Relaxed structures from a DFT study of Sb on La's site in La2O3 (Ia-3)

They can include metastable forms and reference structures, such as a clean host or a free molecule. Learned potentials proposed many of the starting structures, and made any amorphous part.

A periodic cell (La63O96Sb, charge +1, atomic moments summing to 0.8 μB), relaxed in r2SCAN:
160
Lattice="-11.3787 -11.3787 0 -11.3787 0 -11.3787 0 -11.3787 -11.3787" pbc="T T T"
O -12.841 -12.752 -21.783
O -15.899 -15.467 -21.304
O -18.543 -18.23 -21.173
La -14.55 -17.053 -19.914
La -13.851 -11.402 -19.938
La -17.07 -14.22 -19.584
La -11.339 -8.541 -19.593
O -15.584 -12.529 -18.673
O -18.533 -15.9 -18.644
O -12.531 -12.962 -18.582
O -9.909 -10.213 -18.631
O -18.235 -21.171 -18.541
O -15.904 -18.642 -18.531
O -12.966 -9.92 -18.297
O -21.177 -18.537 -18.231
O -15.483 -15.598 -18.233
La -14.223 -19.583 -17.068
La -17.068 -17.064 -17.066
La -11.382 -17.061 -17.07
La -19.915 -14.546 -17.056
La -14.222 -13.89 -17.076
La -11.377 -11.374 -17.064
La -5.693 -11.376 -17.069
La -8.528 -8.857 -17.055
O -15.472 -21.302 -15.897
O -18.647 -18.528 -15.902
O -12.972 -15.608 -15.907
O -9.804 -12.837 -15.912
O -15.483 -9.917 -15.911
O -12.533 -18.67 -15.582
O -18.234 -15.48 -15.6
O -15.91 -12.966 -15.611
O -10.227 -9.795 -15.605
O -12.541 -7.277 -15.613
O -15.601 -18.23 -15.483
O -21.308 -15.894 -15.471
O -9.922 -15.91 -15.481
O -12.844 -12.533 -15.499
O -7.148 -10.215 -15.478
La -11.382 -14.221 -14.555
La -17.057 -19.911 -14.549
La -19.588 -17.066 -14.223
La -13.895 -17.073 -14.219
La -14.556 -11.378 -14.224
La -8.869 -11.374 -14.221
La -3.168 -11.418 -14.219
La -13.901 -5.7 -14.233
La -11.408 -19.934 -13.851
La -17.078 -14.217 -13.894
La -5.702 -14.232 -13.897
La -11.382 -8.534 -13.891
O -9.924 -18.296 -12.963
O -15.613 -15.906 -12.97
O -18.583 -12.526 -12.964
O -7.153 -12.53 -12.96
O -12.847 -10.218 -12.964
O -9.92 -6.842 -12.955
O -12.755 -21.781 -12.843
O -12.537 -15.498 -12.842
O -10.224 -12.961 -12.844
O -21.792 -12.834 -12.75
O -15.915 -9.801 -12.839
O -4.468 -9.789 -12.834
O -6.849 -7.272 -12.838
O -12.544 -4.124 -12.85
O -12.965 -18.579 -12.529
O -18.676 -15.578 -12.533
O -7.284 -15.609 -12.539
O -15.502 -12.84 -12.536
O -4.126 -12.85 -12.542
O -9.795 -9.91 -12.535
O -12.962 -7.149 -12.534
La -11.377 -17.06 -11.375
La -5.694 -17.065 -11.378
La -14.226 -14.552 -11.381
La -8.538 -13.886 -11.38
La -19.939 -13.848 -11.406
La -17.063 -11.373 -11.374
La -11.381 -11.374 -11.378
La -5.693 -11.381 -11.382
La -14.224 -8.864 -11.376
La -2.82 -8.908 -11.362
La -8.534 -8.199 -11.377
La -11.382 -5.692 -11.382
La -5.692 -5.686 -11.38
La -14.218 -3.165 -11.416
La -8.545 -19.591 -11.336
O -9.798 -15.602 -10.224
O -12.967 -12.841 -10.222
O -18.632 -9.905 -10.215
O -7.257 -9.912 -10.222
O -4.085 -7.172 -10.228
O -15.481 -7.143 -10.219
O -9.796 -4.165 -10.226
O -0.933 -9.943 -10.029
O -10.031 -0.924 -9.95
O -10.217 -18.629 -9.907
O -15.914 -15.48 -9.921
O -18.301 -12.963 -9.923
O -6.846 -12.952 -9.917
O -12.538 -9.789 -9.912
O -10.221 -7.254 -9.914
O -12.842 -15.91 -9.804
O -9.915 -12.532 -9.793
O -15.607 -10.222 -9.796
O -4.17 -10.224 -9.796
O -7.146 -6.845 -9.787
O -12.833 -4.464 -9.789
La -11.379 -14.218 -8.868
La -17.056 -8.522 -8.86
La -5.68 -8.536 -8.866
La -11.361 -2.815 -8.91
La -8.863 -17.052 -8.524
La -13.891 -11.377 -8.535
La -8.203 -11.373 -8.533
La -19.595 -11.335 -8.541
La -8.866 -5.677 -8.537
La -3.175 -5.688 -8.536
La -11.378 -8.531 -8.201
La -5.705 -2.841 -8.21
O -15.615 -12.536 -7.282
O -9.916 -10.218 -7.255
O -1.454 -6.862 -7.293
O -12.839 -6.843 -7.275
O -7.159 -4.522 -7.274
O -12.535 -12.959 -7.152
O -4.527 -7.272 -7.159
O -10.227 -4.079 -7.175
O -10.22 -15.474 -7.146
O -6.85 -9.783 -7.145
O -4.116 -4.224 -6.858
O -7.293 -1.45 -6.864
O -7.277 -12.835 -6.847
O -12.955 -9.916 -6.842
O -9.79 -7.143 -6.848
La -11.384 -17.064 -5.693
La -14.237 -13.896 -5.703
La -11.385 -11.382 -5.693
La -5.692 -11.375 -5.689
La -8.539 -8.862 -5.678
La -2.845 -8.207 -5.705
La -5.692 -5.689 -5.69
La -8.536 -3.17 -5.688
O -9.79 -12.831 -4.465
O -7.276 -7.156 -4.524
O -1.589 -4.218 -4.528
O -10.228 -9.794 -4.168
O -6.857 -4.112 -4.226
O -4.533 -1.585 -4.223
O -12.852 -12.542 -4.127
O -7.176 -10.224 -4.082
O -4.227 -6.855 -4.114
La -11.42 -14.216 -3.167
La -5.69 -8.533 -3.171
La -8.91 -11.358 -2.819
La -8.211 -5.702 -2.844
O -4.223 -4.527 -1.585
O -6.866 -7.289 -1.451
O -9.949 -10.029 -0.928
Sb -11.378 -11.377 -0.002

A periodic cell (La63O96Sb), relaxed in r2SCAN:
160
Lattice="-11.3787 -11.3787 0 -11.3787 0 -11.3787 0 -11.3787 -11.3787" pbc="T T T"
Sb -22.736 -22.734 -22.734
O -15.921 -15.511 -21.29
O -13.189 -13.017 -21.339
O -18.547 -18.249 -21.176
La -14.543 -17.069 -19.9
La -13.897 -11.414 -19.881
La -17.042 -14.219 -19.576
La -11.335 -8.549 -19.586
O -18.513 -15.906 -18.649
O -15.589 -12.528 -18.619
O -9.902 -10.214 -18.633
O -18.246 -21.179 -18.545
O -15.905 -18.651 -18.51
O -12.494 -12.959 -18.467
O -12.926 -9.89 -18.259
O -21.175 -18.55 -18.247
O -15.463 -15.597 -18.215
La -17.053 -17.052 -17.051
La -11.374 -17.047 -17.058
La -19.902 -14.545 -17.068
La -5.701 -11.384 -17.065
La -8.528 -8.855 -17.051
La -14.216 -19.578 -17.041
La -14.207 -13.886 -17.038
La -17.06 -11.379 -17.042
La -11.369 -11.363 -17.042
O -15.506 -21.293 -15.916
O -18.65 -18.513 -15.902
O -12.952 -15.587 -15.887
O -9.78 -12.828 -15.886
O -15.465 -9.912 -15.902
O -12.526 -18.627 -15.587
O -18.216 -15.462 -15.595
O -15.888 -12.954 -15.581
O -10.203 -9.778 -15.585
O -12.531 -7.28 -15.606
O -15.596 -18.217 -15.462
O -21.291 -15.923 -15.508
O -9.909 -15.907 -15.463
O -12.825 -12.521 -15.455
O -7.151 -10.207 -15.48
La -17.067 -19.902 -14.543
La -11.363 -14.209 -14.531
La -19.576 -17.042 -14.215
La -13.883 -17.043 -14.207
La -14.532 -11.365 -14.204
La -8.849 -11.365 -14.201
La -3.168 -11.376 -14.227
La -13.89 -5.69 -14.224
La -11.415 -19.888 -13.892
La -17.04 -14.21 -13.882
La -5.69 -14.226 -13.892
La -11.363 -8.519 -13.88
O -13.002 -21.359 -13.163
O -15.583 -15.892 -12.951
O -21.34 -13.189 -13.015
O -18.469 -12.495 -12.956
O -9.897 -6.833 -12.953
O -9.889 -18.266 -12.929
O -7.14 -12.529 -12.945
O -12.822 -10.204 -12.945
O -12.518 -15.461 -12.824
O -10.203 -12.95 -12.82
O -15.886 -9.782 -12.823
O -4.562 -9.776 -12.813
O -6.842 -7.253 -12.835
O -12.536 -4.111 -12.842
O -12.959 -18.475 -12.493
O -18.621 -15.59 -12.523
O -7.277 -15.609 -12.53
O -15.457 -12.828 -12.517
O -4.11 -12.845 -12.535
O -9.776 -9.898 -12.518
O -12.947 -7.142 -12.527
La -17.045 -17.061 -11.373
La -11.359 -17.045 -11.37
La -14.205 -14.535 -11.362
La -19.886 -13.898 -11.41
La -8.517 -13.884 -11.361
La -17.043 -11.373 -11.359
La -11.359 -11.362 -11.359
La -5.667 -11.38 -11.36
La -14.203 -8.852 -11.359
La -2.823 -8.879 -11.428
La -8.516 -8.184 -11.364
La -17.068 -5.702 -11.379
La -11.361 -5.669 -11.378
La -14.231 -3.172 -11.373
La -8.547 -19.59 -11.335
O -9.775 -15.59 -10.203
O -12.945 -12.826 -10.203
O -18.635 -9.904 -10.212
O -7.247 -9.902 -10.199
O -15.483 -7.154 -10.204
O -4.079 -7.151 -10.227
O -9.8 -4.155 -10.189
O -0.875 -10 -10.091
O -10.093 -0.883 -9.993
O -10.212 -18.638 -9.902
O -15.902 -15.466 -9.908
O -6.829 -12.955 -9.898
O -18.26 -12.93 -9.887
O -12.518 -9.78 -9.895
O -10.2 -7.249 -9.9
O -12.824 -15.891 -9.781
O -9.895 -12.521 -9.775
O -15.587 -10.206 -9.773
O -4.155 -10.194 -9.796
O -7.131 -6.832 -9.776
O -12.814 -4.569 -9.777
La -17.054 -8.53 -8.852
La -5.658 -8.528 -8.859
La -11.436 -2.824 -8.875
La -11.361 -14.206 -8.849
La -8.852 -17.056 -8.528
La -13.88 -11.367 -8.517
La -8.181 -11.368 -8.514
La -19.588 -11.338 -8.548
La -8.864 -5.658 -8.525
La -3.162 -5.68 -8.533
La -11.363 -8.518 -8.182
La -5.697 -2.836 -8.197
O -15.607 -12.533 -7.274
O -1.446 -6.868 -7.303
O -12.835 -6.846 -7.25
O -7.154 -4.518 -7.258
O -10.205 -15.486 -7.152
O -9.899 -10.204 -7.247
O -4.516 -7.26 -7.151
O -12.526 -12.95 -7.139
O -6.83 -9.781 -7.129
O -10.231 -4.079 -7.148
O -4.107 -4.222 -6.851
O -7.304 -1.449 -6.864
O -7.251 -12.839 -6.843
O -12.952 -9.901 -6.831
O -9.778 -7.134 -6.827
La -11.379 -17.072 -5.7
La -14.223 -13.894 -5.689
La -11.377 -11.365 -5.668
La -8.527 -8.866 -5.655
La -2.834 -8.201 -5.695
La -5.681 -5.682 -5.679
La -8.535 -3.165 -5.678
O -9.775 -12.815 -4.567
O -7.26 -7.155 -4.514
O -1.593 -4.244 -4.549
O -10.192 -9.802 -4.151
O -6.853 -4.109 -4.219
O -4.546 -1.596 -4.239
O -12.842 -12.537 -4.108
O -7.15 -10.233 -4.076
O -4.22 -6.855 -4.105
La -11.373 -14.233 -3.169
La -5.679 -8.537 -3.161
La -8.876 -11.439 -2.822
La -8.199 -5.698 -2.833
O -4.242 -4.551 -1.595
O -6.865 -7.305 -1.446
O -9.997 -10.097 -0.875

A periodic cell (La31O48Sb), relaxed in r2SCAN with forces of up to 0.20 eV/Å left:
80
Lattice="0 0 -11.3787 0 11.3787 0 11.3787 0 0" pbc="T T T"
La 8.501 2.521 -11.354
La 2.826 3.176 -11.366
La 5.664 5.712 -11.373
La 2.777 8.918 -11.346
O 1.556 7.123 -10.258
O 9.841 10.009 -10.346
O 4.098 1.479 -10.226
O 7.267 4.229 -10.223
O 10.215 1.615 -9.952
O 1.152 4.114 -9.914
O 6.856 7.29 -9.924
O 4.565 9.811 -9.933
O 7.144 1.173 -9.792
O 4.213 4.536 -9.787
O 9.888 6.856 -9.83
O 1.61 10.027 -9.58
La 5.673 2.854 -8.856
La 0 8.553 -8.887
La 8.881 0 -8.576
La 3.169 0 -8.523
La 2.501 5.708 -8.538
La 8.2 5.705 -8.542
La 0.009 2.851 -8.207
La 5.686 8.551 -8.21
O 1.46 1.178 -7.258
O 9.916 4.536 -7.281
O 4.215 6.864 -7.276
O 7.157 10.238 -7.284
O 6.843 4.119 -7.157
O 1.135 7.274 -7.156
O 10.195 9.806 -7.178
O 4.534 1.613 -7.125
O 9.782 1.463 -6.882
O 1.582 4.235 -6.851
O 7.269 7.163 -6.856
O 4.117 9.928 -6.831
La 5.684 0.012 -5.68
La 11.372 0.001 -5.712
La 2.836 2.521 -5.672
La 8.526 3.177 -5.708
La 5.677 5.702 -5.692
La 11.37 5.699 -5.684
La 2.824 8.22 -5.7
La 8.522 8.876 -5.702
O 7.291 1.458 -4.511
O 4.094 4.239 -4.519
O 9.78 7.166 -4.526
O 1.565 9.927 -4.51
O 1.124 1.593 -4.217
O 10.205 4.097 -4.228
O 4.503 7.285 -4.228
O 6.852 9.808 -4.206
O 4.211 1.169 -4.08
O 7.142 4.528 -4.117
O 1.444 6.873 -4.095
O 9.904 10.23 -4.121
La 5.685 2.85 -3.171
La 11.352 8.558 -3.15
La 8.843 5.689 -2.856
La 2.457 0.016 -2.811
La 3.155 5.704 -2.836
La 8.199 11.341 -2.836
La 11.366 2.846 -2.505
La 5.643 8.539 -2.503
O 1.429 4.51 -1.616
O 7.133 6.861 -1.588
O 4.174 10.24 -1.574
O 6.893 1.589 -1.476
O 4.516 4.109 -1.456
O 10.196 7.251 -1.474
O 10.027 0.934 -1.41
O 1.03 9.898 -1.41
O 1.52 1.5 -1.152
O 9.766 4.176 -1.187
O 7.231 9.916 -1.176
O 4.074 7.171 -1.146
La 5.668 0.011 -0.002
Sb 11.315 0.132 -0.016
La 11.356 5.684 -0.001
La 8.539 8.23 -0.023

A periodic cell (La31O48Sb, charge -1, atomic moments summing to 0.5 μB), relaxed in r2SCAN:
80
Lattice="0 0 -11.3787 0 11.3787 0 11.3787 0 0" pbc="T T T"
La 2.809 3.158 -11.364
La 8.528 8.221 -11.37
Sb 0.05 0.519 -11.337
La 2.825 8.881 -11.347
O 1.562 7.109 -10.274
O 4.111 1.488 -10.249
O 7.243 4.257 -10.216
O 10.128 1.609 -9.973
O 9.516 9.754 -9.958
O 1.136 4.133 -9.938
O 6.821 7.265 -9.92
O 4.627 9.847 -9.914
O 7.127 1.219 -9.789
O 4.187 4.526 -9.813
O 9.894 6.774 -9.846
O 1.641 9.96 -9.528
La 5.661 2.864 -8.86
La 11.332 8.562 -8.88
La 2.485 5.713 -8.566
La 3.155 0.004 -8.549
La 8.196 5.709 -8.545
La 8.815 11.369 -8.529
La 0.033 2.832 -8.235
La 5.704 8.565 -8.207
O 1.475 1.186 -7.253
O 9.915 4.52 -7.309
O 4.223 6.861 -7.305
O 6.837 4.126 -7.157
O 1.129 7.254 -7.17
O 7.139 10.243 -7.228
O 4.546 1.617 -7.13
O 10.218 9.809 -7.091
O 9.81 1.494 -6.872
O 1.581 4.226 -6.876
O 7.28 7.173 -6.843
O 4.13 9.93 -6.832
La 0.001 0.015 -5.709
La 5.684 0.015 -5.67
La 2.844 2.528 -5.686
La 8.529 3.181 -5.723
La 5.68 5.714 -5.701
La 11.364 5.702 -5.727
La 2.826 8.214 -5.74
La 8.543 8.886 -5.673
O 9.779 7.154 -4.556
O 1.585 9.927 -4.611
O 7.308 1.468 -4.511
O 4.1 4.256 -4.529
O 10.192 4.12 -4.263
O 1.155 1.609 -4.243
O 4.523 7.31 -4.244
O 6.884 9.837 -4.188
O 4.231 1.177 -4.096
O 7.133 4.54 -4.128
O 1.459 6.829 -4.144
O 9.93 10.26 -4.073
La 5.688 2.86 -3.181
La 0.027 8.539 -3.167
La 8.834 5.722 -2.87
La 2.503 11.318 -2.864
La 8.245 -0.001 -2.821
La 3.171 5.724 -2.85
La 0.002 2.911 -2.586
La 5.681 8.565 -2.511
O 1.458 4.517 -1.628
O 7.116 6.851 -1.61
O 1.423 9.568 -1.648
O 4.28 10.278 -1.589
O 6.906 1.619 -1.486
O 4.512 4.098 -1.464
O 10.199 7.284 -1.496
O 10.06 1.235 -1.425
O 1.525 1.452 -1.26
O 9.759 4.25 -1.216
O 4.112 7.162 -1.16
O 7.291 9.94 -1.183
La 5.701 0.017 0.001
La 8.477 2.592 -0.002
La 5.659 5.71 -0.005
La 11.363 5.715 -0.03

A periodic cell (La31O48Sb, charge +2), relaxed in HSE06:
80
Lattice="0 0 -11.3787 0 11.3787 0 11.3787 0 0" pbc="T T T"
La 8.552 2.451 -11.349
La 2.84 3.17 -11.314
O 10.024 10.077 -10.564
O 4.162 1.475 -10.215
O 7.313 4.2 -10.23
O 1.579 7.232 -10.23
O 10.559 1.354 -10.08
O 1.3 10.56 -10.027
O 1.165 4.164 -9.905
O 6.863 7.293 -9.941
O 4.424 9.8 -9.939
O 7.232 1.15 -9.799
O 4.222 4.521 -9.793
O 9.934 6.951 -9.803
La 5.72 2.859 -8.862
La 0.03 8.555 -8.929
La 8.926 11.344 -8.558
La 3.17 0.066 -8.54
La 2.52 5.722 -8.52
La 8.211 5.711 -8.542
La 0.066 2.84 -8.21
La 5.669 8.542 -8.215
O 9.937 4.512 -7.297
O 4.218 6.873 -7.26
O 7.176 10.23 -7.314
O 1.476 1.167 -7.218
O 4.519 1.589 -7.158
O 6.872 4.119 -7.164
O 1.149 7.313 -7.181
O 10.227 9.798 -7.234
O 9.798 1.444 -6.956
O 1.588 4.222 -6.861
O 7.255 7.16 -6.875
O 4.083 9.936 -6.869
La 11.377 0.001 -5.693
La 2.858 2.52 -5.658
La 8.54 3.167 -5.711
La -0.001 5.689 -5.692
La 5.689 5.688 -5.693
La 2.836 8.212 -5.67
La 8.518 8.856 -5.725
La 5.685 11.377 -5.691
O 7.292 1.44 -4.517
O 4.12 4.218 -4.508
O 9.788 7.155 -4.522
O 1.576 9.935 -4.429
O 10.229 4.066 -4.204
O 4.506 7.257 -4.222
O 6.858 9.79 -4.226
O 9.901 10.21 -4.166
O 4.2 1.15 -4.067
O 1.149 1.579 -4.148
O 7.159 4.507 -4.123
O 1.439 6.865 -4.087
La 5.71 2.839 -3.169
La 11.311 8.536 -3.173
La 8.857 5.654 -2.86
La 2.452 0.031 -2.826
La 3.165 5.669 -2.84
La 8.207 11.313 -2.843
La 11.344 2.824 -2.455
La 5.654 8.52 -2.525
O 1.443 4.426 -1.581
O 7.154 6.86 -1.592
O 4.146 10.229 -1.58
O 10.209 7.216 -1.479
O 10.076 0.818 -1.357
O 6.95 1.577 -1.447
O 4.511 4.084 -1.443
O 0.818 10.024 -1.305
O 9.797 4.145 -1.151
O 4.066 7.177 -1.151
O 7.214 9.902 -1.171
O 1.353 1.302 -0.822
La 8.536 8.208 -0.067
Sb 0 0 -0.004
La 5.691 0 -0.001
La 5.69 5.687 -0.004
La 11.377 5.69 -0.005
La 2.82 8.925 -0.037

A periodic cell (La31O48Sb, charge +1, net moment 1 μB), relaxed in HSE06:
80
Lattice="0 0 -11.3787 0 11.3787 0 11.3787 0 0" pbc="T T T"
La 8.571 2.456 -11.365
La 2.85 3.173 -11.331
O 9.926 9.997 -10.402
O 4.158 1.472 -10.211
O 7.309 4.207 -10.227
O 1.587 7.21 -10.226
O 10.452 1.435 -10.023
O 1.177 4.145 -9.903
O 6.869 7.282 -9.932
O 4.474 9.801 -9.926
O 1.364 10.443 -9.945
O 7.221 1.149 -9.803
O 4.236 4.522 -9.788
O 9.936 6.904 -9.802
La 5.728 2.85 -8.865
La 0.023 8.556 -8.92
La 8.928 11.354 -8.559
La 3.185 0.043 -8.539
La 2.522 5.714 -8.525
La 8.217 5.697 -8.54
La 0.058 2.836 -8.203
La 5.686 8.536 -8.21
O 9.941 4.513 -7.287
O 4.23 6.861 -7.263
O 7.177 10.221 -7.301
O 1.486 1.163 -7.229
O 4.534 1.587 -7.153
O 6.874 4.112 -7.157
O 1.161 7.296 -7.167
O 10.238 9.796 -7.204
O 9.816 1.45 -6.912
O 1.6 4.223 -6.854
O 7.272 7.154 -6.866
O 4.102 9.928 -6.862
La 2.864 2.512 -5.662
La 8.549 3.166 -5.703
La 0.009 5.685 -5.69
La 5.7 5.687 -5.689
La 2.847 8.205 -5.678
La 8.533 8.86 -5.714
La 0.008 11.375 -5.688
La 5.699 11.376 -5.691
O 7.295 1.445 -4.519
O 4.126 4.218 -4.514
O 9.798 7.147 -4.527
O 1.587 9.923 -4.468
O 1.163 1.574 -4.168
O 10.234 4.074 -4.21
O 4.522 7.259 -4.222
O 6.859 9.784 -4.231
O 4.219 1.149 -4.079
O 7.166 4.509 -4.116
O 1.457 6.856 -4.093
O 9.914 10.207 -4.147
La 5.71 2.834 -3.171
La 11.345 8.534 -3.174
La 8.872 5.662 -2.855
La 2.47 0.013 -2.819
La 3.18 5.672 -2.838
La 8.214 11.332 -2.842
La 11.364 2.816 -2.462
La 5.676 8.52 -2.516
O 1.463 4.461 -1.573
O 7.159 6.847 -1.591
O 4.184 10.224 -1.58
O 10.011 0.973 -1.466
O 6.917 1.572 -1.453
O 10.222 7.228 -1.475
O 4.526 4.087 -1.448
O 0.978 9.919 -1.373
O 9.81 4.173 -1.151
O 4.088 7.165 -1.155
O 7.242 9.902 -1.167
O 1.446 1.351 -0.933
La 0.011 5.687 0
La 5.698 5.685 -0.001
La 8.548 8.202 -0.044
La 2.832 8.914 -0.023
Sb 0.016 11.377 0
La 5.7 11.376 0

A periodic cell (La31O48Sb), relaxed in HSE06:
80
Lattice="0 0 -11.3787 0 11.3787 0 11.3787 0 0" pbc="T T T"
La 0.018 5.688 -11.375
La 8.532 8.201 -11.356
La 2.861 3.182 -11.328
O 4.124 1.46 -10.205
O 7.268 4.212 -10.234
O 1.6 7.221 -10.207
O 9.622 9.735 -9.995
O 1.415 10.432 -10.045
O 1.198 4.135 -9.899
O 6.84 7.241 -9.913
O 4.489 9.762 -9.909
O 7.133 1.124 -9.817
O 10.062 1.773 -9.782
O 4.221 4.51 -9.804
O 9.957 6.803 -9.768
La 5.725 2.829 -8.886
La 11.327 8.548 -8.891
La 8.905 0.029 -8.564
La 3.198 0.037 -8.532
La 2.514 5.711 -8.525
La 8.214 5.656 -8.54
La 11.367 2.845 -8.201
La 5.715 8.528 -8.196
O 1.484 1.142 -7.265
O 4.243 6.85 -7.267
O 7.165 10.22 -7.269
O 4.521 1.569 -7.179
O 6.864 4.088 -7.153
O 9.922 4.534 -7.243
O 1.166 7.29 -7.156
O 10.292 9.808 -7.118
O 7.294 7.144 -6.858
O 4.098 9.915 -6.863
O 9.845 1.468 -6.768
O 1.615 4.25 -6.832
La 0.005 0.009 -5.67
La 2.858 2.518 -5.699
La 8.554 3.172 -5.671
La 0.011 5.697 -5.7
La 5.712 5.682 -5.69
La 2.858 8.189 -5.688
La 8.553 8.88 -5.71
La 5.713 11.37 -5.711
O 7.254 1.459 -4.548
O 4.125 4.213 -4.53
O 9.815 7.169 -4.517
O 1.63 9.906 -4.472
O 6.846 9.77 -4.26
O 1.23 1.582 -4.18
O 10.245 4.129 -4.217
O 4.532 7.249 -4.23
O 4.237 1.15 -4.115
O 7.172 4.525 -4.096
O 1.468 6.845 -4.091
O 9.928 10.196 -4.107
La 5.708 2.833 -3.177
La 11.352 8.514 -3.196
La 8.203 0.008 -2.854
La 2.579 11.368 -2.904
La 3.188 5.656 -2.848
La 8.88 5.699 -2.834
La 11.348 2.866 -2.536
La 5.722 8.512 -2.535
O 9.766 1.401 -1.854
O 7.151 6.826 -1.596
O 4.224 10.173 -1.609
O 6.786 1.538 -1.471
O 4.522 4.081 -1.456
O 1.504 4.477 -1.548
O 10.249 7.294 -1.456
O 1.141 9.85 -1.414
O 4.111 7.134 -1.171
O 7.271 9.893 -1.163
O 9.824 4.286 -1.144
O 1.542 1.242 -0.965
Sb 0.319 11.221 -0.167
La 8.584 2.488 -0.025
La 5.712 5.661 -0.007
La 2.934 8.823 -0.013
La 5.716 11.372 -0.007

A periodic cell (La31O48Sb, charge -1, net moment 1 μB), relaxed in HSE06 with forces of up to 0.14 eV/Å left:
80
Lattice="0 0 -11.3787 0 11.3787 0 11.3787 0 0" pbc="T T T"
La 2.92 8.794 -11.369
Sb 0.556 0.032 -11.336
La 2.832 3.151 -11.346
La 8.54 8.209 -11.348
O 4.134 1.444 -10.241
O 7.252 4.211 -10.246
O 1.609 7.134 -10.222
O 1.184 4.126 -9.902
O 6.828 7.234 -9.917
O 9.566 9.722 -9.949
O 4.521 9.756 -9.918
O 7.107 1.109 -9.821
O 4.224 4.503 -9.801
O 9.925 6.766 -9.797
O 1.459 10.111 -9.849
O 9.958 1.846 -9.736
La 5.712 2.814 -8.899
La 11.315 8.513 -8.878
La 3.167 0.018 -8.567
La 8.881 0.029 -8.562
La 8.206 5.644 -8.55
La 2.519 5.689 -8.532
La 11.375 2.826 -8.222
La 5.72 8.528 -8.201
O 1.489 1.131 -7.268
O 4.252 6.848 -7.274
O 7.159 10.218 -7.262
O 4.527 1.565 -7.192
O 6.859 4.079 -7.158
O 9.926 4.547 -7.246
O 1.176 7.277 -7.146
O 10.276 9.792 -7.098
O 7.303 7.138 -6.852
O 4.1 9.913 -6.863
O 9.844 1.465 -6.756
O 1.612 4.245 -6.832
La 0.013 0.004 -5.683
La 2.863 2.513 -5.718
La 8.562 3.177 -5.677
La 0.015 5.705 -5.696
La 5.712 5.677 -5.697
La 2.859 8.192 -5.69
La 8.562 8.874 -5.699
La 5.711 11.373 -5.719
O 7.261 1.461 -4.558
O 4.127 4.221 -4.54
O 9.837 7.19 -4.498
O 1.614 9.893 -4.473
O 1.219 1.586 -4.254
O 6.85 9.772 -4.26
O 10.24 4.152 -4.238
O 4.54 7.25 -4.243
O 4.256 1.162 -4.139
O 7.173 4.536 -4.102
O 1.469 6.866 -4.076
O 9.937 10.197 -4.091
La 5.707 2.834 -3.189
La 11.372 8.555 -3.147
La 2.591 11.374 -2.908
La 8.216 0.015 -2.848
La 3.184 5.657 -2.848
La 8.888 5.705 -2.834
La 11.364 2.846 -2.563
La 5.723 8.51 -2.538
O 9.747 1.43 -1.865
O 1.493 4.505 -1.566
O 7.155 6.823 -1.595
O 4.253 10.161 -1.615
O 6.773 1.535 -1.487
O 4.521 4.075 -1.467
O 10.259 7.308 -1.452
O 1.618 1.405 -1.261
O 1.256 9.947 -1.319
O 9.813 4.292 -1.161
O 4.122 7.115 -1.184
O 7.283 9.885 -1.177
La 8.568 2.499 -0.043
La 5.703 5.649 -0.014
La 0.017 5.673 -0.001
La 5.716 11.355 -0.018

A periodic cell (La31O48Sb, charge -2), relaxed in HSE06 with forces of up to 0.11 eV/Å left:
80
Lattice="0 0 -11.3787 0 11.3787 0 11.3787 0 0" pbc="T T T"
La 8.517 8.204 -11.365
La 2.808 3.15 -11.321
Sb 0.529 0.532 -10.849
O 4.186 1.484 -10.23
O 7.269 4.212 -10.242
O 1.571 7.16 -10.216
O 10.153 1.644 -9.907
O 1.15 4.187 -9.898
O 6.808 7.237 -9.922
O 9.46 9.685 -9.897
O 4.545 9.818 -9.902
O 7.161 1.166 -9.808
O 4.223 4.524 -9.784
O 9.909 6.778 -9.81
O 1.476 10.15 -9.731
La 5.709 2.835 -8.886
La 11.302 8.551 -8.885
La 3.149 0.06 -8.571
La 8.198 5.667 -8.556
La 2.494 5.709 -8.546
La 8.826 11.366 -8.531
La 0.059 2.809 -8.232
La 5.684 8.546 -8.212
O 9.907 4.524 -7.287
O 4.227 6.853 -7.276
O 7.127 10.222 -7.25
O 1.482 1.152 -7.194
O 4.524 1.597 -7.157
O 6.852 4.105 -7.152
O 1.137 7.268 -7.17
O 10.231 9.793 -7.09
O 1.595 4.223 -6.857
O 7.268 7.146 -6.859
O 4.095 9.908 -6.856
O 9.816 1.48 -6.837
La 11.364 0.001 -5.673
La 2.834 2.495 -5.672
La 8.545 3.169 -5.695
La 5.688 5.689 -5.692
La 11.363 5.686 -5.724
La 2.823 8.2 -5.715
La 8.532 8.864 -5.684
La 5.657 11.364 -5.694
O 7.234 1.459 -4.573
O 9.769 7.129 -4.558
O 1.57 9.911 -4.604
O 4.103 4.229 -4.527
O 10.222 4.13 -4.254
O 6.822 9.77 -4.251
O 1.164 1.573 -4.221
O 4.519 7.27 -4.235
O 4.21 1.138 -4.111
O 7.144 4.521 -4.111
O 1.458 6.807 -4.146
O 9.897 10.201 -4.095
La 5.665 2.826 -3.181
La 0.016 8.517 -3.178
La 8.202 0.018 -2.863
La 3.169 5.686 -2.835
La 8.863 5.696 -2.848
La 2.494 11.304 -2.831
La 11.365 2.848 -2.554
La 5.696 8.534 -2.517
O 9.686 1.481 -1.917
O 1.486 9.457 -1.698
O 1.478 4.545 -1.565
O 7.128 6.823 -1.611
O 4.289 10.234 -1.586
O 6.777 1.573 -1.47
O 4.525 4.097 -1.472
O 10.2 7.285 -1.483
O 1.646 1.476 -1.23
O 4.13 7.128 -1.157
O 7.284 9.899 -1.18
O 9.793 4.291 -1.149
La 8.551 2.496 -0.079
La 0 5.708 -0.016
La 5.686 5.66 -0.015
La 2.848 8.825 -0.012
La 5.706 11.366 -0.001
